First-principles data

- Cd4As2Br3 (Pa-3): r²SCAN volume 28.7 Å³/atom [experiment: volume = 27.95 Å³/atom (150 K, diffraction)]